Formula & Space group & Case & experiment & Theory & V/N [Å³ per atom] \\
\hline
K$_2$S$_5$Si$_3$Sr$_8$ & Fmm2 & under 1 GPa & - & DFT-PBE & 29.3 \\
Mg2GeO4 & Fd-3m & +2% biaxial strain in the (110) plane & unstrained Mg2GeO4 (Fd-3m): volume = 10.01 Å³/atom (diffraction) & DFT (LDA) & 10.2 \\
O$_5$VW & I4mm & - & - & DFT-PBEsol & 16.4 \\
CSi$_5$Sn$_2$ & P$\bar{4}$2m & - & - & DFT-PBEsol & 20.0 \\
ordered Hf$_{0.75}$Zr$_{0.25}$O$_2$ & I$\bar{4}$2m & - & - & DFT-PBEsol & 10.9 \\
Ba$_3$HfO$_9$Zr$_2$ & P4/mmm & - & - & DFT-r2SCAN & 14.8 \\
Fe$_2$Ni$_2$Pd$_3$Pt & Pmm2 & +1.6% isotropic strain within the (001) plane & - & DFT-PBEsol & 13.1 \\
CuTe & P6$_3$/mmc & - & CuTe (Pmmn): volume = 22.45 Å³/atom (diffraction) & MACE-MPA-0 (machine-learned potential) & 25.7 \\
AlSSeTl & R3m & +1.5% isotropic strain within the (0001) plane & - & optB88-vdW & 23.4 \\
KScZr2O6 & Amm2 & - & - & SCAN & 14.0 \\
Na2O & P63/mmc & at 0.5 GPa & Na2O (Fm-3m) at ambient pressure: volume = 14.25 Å³/atom (diffraction) & DFT-PBE & 13.5 \\
4H-SZn & - & initially P63mc, polymorph 2 & volume = 19.81 Å³/atom (4-layer polytype, diffraction) & Stillinger-Weber (force field) & 19.7 \\
AsGaIn$_2$P$_2$ & P$\bar{3}$m1 & - & - & PET-MAD-S 1.6 (machine-learned potential) & 20.1 \\
Al$_4$Pt & Ccce & - & - & DFT-PBE & 17.9 \\
hexagonal B$_2$Ti & - & - & volume = 8.59 Å³/atom (diffraction) & DFT-r2SCAN & 8.5 \\
BN & P$\bar{6}$m2 & - & BN (F-43m): volume = 5.91 Å³/atom (diffraction) & vdW-DF-C09 & 8.4 \\
Cd2ZnSe3 & P3m1 & +0.75% biaxial strain in the (11-20) plane & - & PET-OMAD-S (machine-learned potential) & 26.4 \\
ordered W$_{0.5}$Mo$_{0.5}$Te$_2$ & P$\bar{6}$m2 & +0.8% isotropic strain within the (0001) plane & - & DFT (LDA) & 24.1 \\
MgN$_2$Sn & R3m & - & - & MACE-MPA-0 (machine-learned potential) & 14.6 \\
Ag$_3$Cu$_3$Sn$_2$ & Pm & +0.8% isotropic strain within the (001) plane & - & PET-MAD-S 1.6 (machine-learned potential) & 16.6 \\
CuPt-ordered GaAlAs2 & R3m & - & - & GFN1-xTB (tight binding) & 22.8 \\
Lu2CoIn3 & P63/mmc & +2.4% uniaxial strain along [0001] & - & MACE-MPA-0 (machine-learned potential) & 21.8 \\
InPPt$_2$ & Pmn2$_1$ & - & - & DFT-PBEsol & 16.8 \\
AgCd2GaS4 & Pmn21 & - & volume = 23.30 Å³/atom (293 K, diffraction) & PET-MAD-S 1.6 (machine-learned potential) & 23.4 \\